fcc Ir (Fm-3m); LDA; bulk modulus K: 407 GPa; vs observed: bulk modulus 355 GPa
cubic PdCd (No. 221); PBE; density of electronic states g(E) within roughly 0.2 eV on either side of the Fermi level: 0.419 states/eV per atom; ⟨vF⟩: 7.681 10⁵ m/s; C11: 106.6 GPa; C12: 113.0 GPa; C44: 64.08 GPa
tetragonal AlNiSm2O6 (No. 123), under 4.5 GPa; PBE; magnetic moment: 1.0 μ_B/atom
tetragonal TiLaKO4 (No. 129), under biaxial strain of -0.8% in the (001) plane; HSE06; calculated Eg^dir: 4.242 eV; vs observed: unstrained TiLaKO4 (P4/nmm): band gap 4.09 eV (powder)